First-principles data

## hexagonal MoP(11-20) surface, 6.4 Å thick film
r²SCAN results
density of states within about 0.2 eV of the Fermi level: 0.690 states/eV per atom

## hcp Y(10-11) surface (#194), 8.2 Å thick film
WC results
work function: 3.21 eV
observed: Y (P63/mmc): work function = 3.1 eV (photoelectric measurement)

## BaAg2SnSe4 (#23)
HSE06@PBE results
computed band gap: 0.92 eV
observed: band gap = 1.42 eV (orthorhombic)

## alpha-GdC2(110) surface, 7.8 Å thick film
PET-OMat-S (machine-learned potential) results
remark: not the ground state
surface energy: 0.54 J/m2

## InBiBr6, two-dimensional crystal
LAK results
electron affinity: 3.81 eV

## gamma-LiAlO2, neutral Al vacancy (V_Al), 32-atom supercell
r²SCAN results
net spin moment of the cell: 3 μB
largest spin moment on one atom: 0.583 μB

## BeSiAs2 (#160)
GGA-PBEsol results
computed band gap: 0.00 eV

## TaVH (#8), substitutional Nb impurity at the Ta site (Nb_Ta) (3-fold site), Nb doping level: 25%
WC results
density of states within about 0.4 eV of the Fermi level: 0.619 states/eV per atom